Computed values

MgB₂GeN₄ (I4̄2m) / r²SCAN / lattice constant a 4.014 Å / lattice constant c 8.406 Å / density 4.281 g/cm³ / mean distance to the nearest neighbour 1.713 Å / shortest distance from B to its first shell of neighbours 1.651 Å / longest distance from B to its first shell of neighbours 1.651 Å
barium magnesium oxide Ba₂MgO₃ (Immm) / r2SCAN+D4 / volume 16.9 Å³/atom
TaW₃ intermetallic (P2/m) / EAM (force field) (remark: without LO-TO splitting) / highest zone-center phonon 219 cm-1
ZrPd3B (Pm-3m) / MACE-MPA-0 (machine-learned potential) / volume 15.5 Å³/atom
Ti₂CuAg₃ intermetallic (P6̄m2) / HSE06 / calculated band gap 0.00 eV
YAuTe2 (R-3m) / EV93 / hole mass (harmonic mean over directions) 0.348 m_e
ScCu₂Al₃ intermetallic (P6/mmm) / HSE03 / calculated band gap 0.00 eV
ZrHfAg intermetallic (P4/nmm) / MS2 / volume 20.3 Å³/atom
delafossite RhPdO₂, uniaxially strained by -3% along [112̄0] / HSE06 / volume 11.7 Å³/atom
CsBr (caesium bromide) (R3m) / PET-OMAD-S (machine-learned potential) / elastic Debye temperature 107.2 K [experiment: CsBr (CsCl structure, Pm-3m): Debye temperature = 149 K (298 K, from elastic constants)]
NbNiCo4 (F-43m) / r2SCAN+rVV10 / magnetic moment 1.03 μB/atom
manganese platinum fluoride MnPtF₆ (R3̄), uniaxially strained by +3% along [112̄0] / HSE06 / lattice constant a 5.381 Å / lattice constant c 13.83 Å / density 5.171 g/cm³ / mean distance to the nearest neighbour 1.955 Å / shortest distance from Pt to its first shell of neighbours 1.934 Å / longest distance from Pt to its first shell of neighbours 1.935 Å [experiment: unstrained MnPtF6 (LiSbF6 type, R-3): a = 5.09, c = 14.23 Å (powder), density = 5.64 g/cm³ (powder)]
NaCuInGaTe₄ (I4̄) / HISS+SOC / calculated smallest direct gap 1.498 eV / hole mass (harmonic mean over directions) 0.252 m_e
indium gallium phosphide In₅Ga₂P₇ (I4̄m2) / r²SCAN / lowest optical phonon at the zone centre (negative if imaginary) 46.14 cm⁻¹
barium lanthanum yttrium oxide Ba₃LaY₃O₉ (R3) / PBEsol / static dielectric constant 20.1
CsNa2LaBr6 (R3) / DD-RSH-CAM / calculated smallest direct gap 7.380 eV
half-Heusler ZrIrSb / TASK / calculated band gap 1.92 eV [experiment: optical gap = 1.9 eV (diffuse reflectance)]
InAl₃P₃As (Pmm2), +1.5% biaxial strain parallel to (001) / SevenNet-l3i5 (machine-learned potential) / volume 23.2 Å³/atom
Ag3AuSe2 (R-3m) / MACE-MPA-0 (machine-learned potential) / elastic constant C11 45.53 GPa / elastic constant C12 48.26 GPa / elastic constant C13 31.16 GPa / elastic constant C33 32.34 GPa / elastic constant C44 -0.78 GPa
titanium vanadium carbide TiV₃C₄ (Pm3̄m) / r²SCAN / density of states within about 0.4 eV of the Fermi level 0.487 states/eV per atom / shear modulus (Hill average) 220.8 GPa / Young's modulus (Hill average) 533.3 GPa / highest zone-centre vibration of the computed cell 699.8 cm⁻¹ / energy of mixing from TiC and VC in the Fm-3m structure 14.53 meV/atom / Poisson's ratio (Hill average) 0.208
HfTaAg (P4/nmm) / r²SCAN / volume 18.8 Å³/atom
SeO₃ (selenium(VI) oxide) (R3̄c) / HSE06 / calculated band gap 2.22 eV
Na₄H₂O₂BrCl (Pm) / r2SCAN+D3(BJ) / calculated band gap 4.48 eV
Pt2CuAl (Pmmm) / r²SCAN / formation energy -0.75 eV/atom